Calculated properties

Calculations on Pd5Ni3 [#123] with r2SCAN meta-GGA yield an enthalpy of formation of 0.00 eV atom⁻¹. Calculations on Os2MgO6 [#136] (start: r²SCAN) with DFT (r2SCAN) yield a band gap of the r2SCAN starting point for G0W0 of 0.42 eV. Calculations on Ba2TiSiP4 [Fddd] with r2SCAN meta-GGA yield a crystal density of 3.75 g cm⁻³, an energy relative to competing phases of 48 meV per atom and an E_coh of 4.42 eV atom⁻¹. With r2SCAN+rVV10, we obtain for MoNbCo2S6 [#12] a maximum local magnetic moment of 2.05 Bohr magnetons, a saturation magnetization of 0.00 T, a magnitude of the spin polarization at the Fermi level of 0.00 % and an energy change from FM to the most stable non-FM ordering of -86 meV per magnetic atom. With HSEsol, we obtain for Fr2InCmCl6 [Fm-3m] (remark: the magnetic order is undecided) a maximum local magnetic moment of 6.67 Bohr magnetons, a saturation magnetization of 0.22 T and an energy change from FM to the most stable non-FM ordering of 0.0 meV per magnetic atom. Calculations on AgTe2 [#205] with r2SCAN+rVV10 yield a magnetic moment of 0.00 μ_B/atom. With r2SCAN meta-GGA, we obtain for zincblende chromium monotelluride a mean atomic volume of 30.4 Å³ per atom. Experiment gives CrTe (P63/mmc) a volume of 21.31 Å³/atom (diffraction). Calculations on Sc2FeCu2O6 [#10] with r2SCAN+U yield a bulk modulus B of 167 GPa. With r2SCAN meta-GGA, we obtain for CoCaBH [#129] a shear modulus of elasticity of 64 GPa and a tensile modulus of 156 GPa. Calculations on VTa2N5 [#194] with r2SCAN meta-GGA yield an enthalpy of formation of -0.88 eV atom⁻¹. With r2SCAN meta-GGA, we obtain for the Co4Fe4C (211) surface [#139] a work function of 4.24 eV. With r2SCAN meta-GGA, we obtain for RuCrSrBaO6 [#156] a calculated band gap of 0.61 eV. Calculations on the Mo2Ti2C3 (101) surface [#12] with r2SCAN meta-GGA yield a surface energy γ of 2.21 J m⁻². Calculations on Ni4CuSe5 [#36] with r2SCAN+rVV10 yield a magnetic moment of 0.00 μ_B/atom. Calculations on the Nb2Fe2YCa2NaO12 (100) surface [#9] with r2SCAN meta-GGA yield a surface energy γ of 1.20 J m⁻². Calculations on Mg2GeO4 (magnesium orthogermanate) [#74] with r2SCAN meta-GGA yield a calculated smallest direct band-gap energy Eg,dir of 3.96 eV. Experimentally, Mg2GeO4 (spinel, Fd-3m) has an optical gap of 5.1 eV (film, spectroscopic ellipsometry).